DFT results

With r2SCAN+rVV10, at 300 K with vibrations, we obtain for La3Se4 (I-43d) a volume at 300 K with vibrations by r2SCAN of 26.92 Å³ per atom. In the lab, La3Se4 (I-43d) shows a volume of 26.45 Å³/atom (diffraction).
Calculations on the (101) face of YAgSe2 (P2_12_12_1) with r²SCAN (remark: perhaps lowered by a distortion) yield a surface energy of 0.5 J/m2.
With r2SCAN+U, we obtain for Ca3AgV4(PO4)8 (C2/m) a density of 3.45 g/cm³ and an energy above competing phases of 19 meV/atom.
Calculations on TiAs4O12 (Pbcn) with r²SCAN yield a flatness of the equilibrium shape of 1.11, a share of the equilibrium shape on its main form of face of 38 % and a sphericity of the equilibrium shape of 0.91.
Calculations on the (201) face of ordered Ta0.75Nb0.25C (Cmmm) with RPBE yield an adsorption energy of H by RPBE of 0.146 eV.
Calculations on the (01-15) face of Ta4V9 (R-3m) with r²SCAN yield a surface energy of 2.7 J/m2.
With HSE, we obtain for CsSmSiS4 (P2_12_12_1) a formation energy of -1.6 eV/atom.
With HSE, we obtain for Ag2ZnGaF7 (Imma) a calculated least direct gap of 3.57 eV.
Calculations on a neutral Ba vacancy (V_Ba) in Ba2Pd2Ge (Fdd2) (Ba-rich conditions) with r2SCAN+rVV10 yield a formation energy of 1.9 eV.
Calculations on NaGeSbO5 (C2/c) with HSE yield a calculated band gap of 4.1 eV.
Calculations on Ti5GeSb2 (I4/mcm) with r²SCAN yield a bulk modulus of 130 GPa.
Calculations on the (001) surface of SbSe2 (C2/m) with HSE06, as a correction to r2SCAN+rVV10 yield an ionisation energy by HSE06 at the most stable face of 4.85 eV and an electron affinity by HSE06 of 3.87 eV.
With r2SCAN+rVV10, we obtain for Sc10In3Te3 (P-62m) a formation energy of -0.8 eV/atom.
Calculations on In2TeSe4 (I4/m) with r2SCAN+rVV10 yield a bulk modulus of 25 GPa.
Calculations on a neutral Ca vacancy (V_Ca) in Ca2Pd2Si (Fdd2) with LDA yield a change of the net moment by a vacancy of 0.00 μB.
Calculations on CdGa2Cl8 (Pc) with r2SCAN+rVV10 yield a shear modulus of 7 GPa and a Young's modulus of 19 GPa.
Calculations on Cu2HgSiSe3S (Cm) with HSE yield a calculated least direct gap of 1.08 eV and a calculated band gap with spin-orbit coupling of 1.05 eV.
Calculations on AlTi2O5 (Cmcm) with HSE yield a calculated band gap of 0.4 eV.
Calculations on Bi7InGe6O24 (R3) with r2SCANh yield a volume of 15 Å³/atom.
Calculations on Cu2ZnGeTe3S (Cm) with HSE yield a calculated least direct gap of 0.66 eV.
With r2SCAN+U, we obtain for Lu24Cu23TiO72 (P-1) a calculated band gap of 0.1 eV.
Calculations on Ca2Ti3O8 (C2/m) (start: r²SCAN) with G₀W₀@r2SCAN yield a least direct gap by G0W0 from r2SCAN of 5.07 eV and an excess of the least direct gap over the band gap by G0W0 from r2SCAN of 0.18 eV.
Calculations on Ni5Si3 (P6_3/mcm) with r²SCAN yield a spin polarisation of the current, negative for the minority spin of 0.00 %, a lowest plasma frequency of any direction of 3.13 eV, a highest plasma frequency of any direction of 4.36 eV, a resistivity times mean free path of 16.7 10⁻¹⁶ Ω m², a resistivity times mean free path, along the best axis of 11.3 10⁻¹⁶ Ω m² and a resistivity times mean free path, along the worst axis of 22.0 10⁻¹⁶ Ω m².
Calculations on the (0001) surface of Ba4H6O (P63mc) with r²SCAN yield a surface energy of 0.4 J/m2.